Simulation summary

1. Cr3B4 [Immm, no. 71]: optB88-vdW average volume per atom 8.0 Å3/atom; vs measured: volume = 8.20 Å³/atom (diffraction)
2. MgAl2O4 spinel [Fd-3m]: MS2 formation energy -3.10 eV/atom; vs measured: formation enthalpy = -2300.3 kJ/mol (spinel, 298 K)
3. Cu3Au-type PtCu3: r2SCAN+rVV10 cell parameter a 3.669 Å; vs measured: a = 3.682 Å (ordered Cu3Au type)
4. W5B21 [P63/m]: r2SCAN+rVV10, corrected for spin-orbit coupling formation energy -0.21 eV/atom
5. CsGdHgSe3 [Cmcm, no. 63]: AM05 spin moment of gadolinium 6.87 μB
6. C15 CeAl2: rVV10 formation energy -0.47 eV/atom; vs measured: formation enthalpy = -150 kJ/mol (give or take 0.021, at 300 K, by direct isoperibol calorimetry)
7. sylvanite (AgAuTe4): B3LYP average volume per atom 33.3 Å3/atom; vs measured: volume = 27.81 Å³/atom (diffraction)
8. calcite-type ZnCO3: rev-vdW-DF2 bulk modulus B 124 GPa; vs measured: bulk modulus = 124 GPa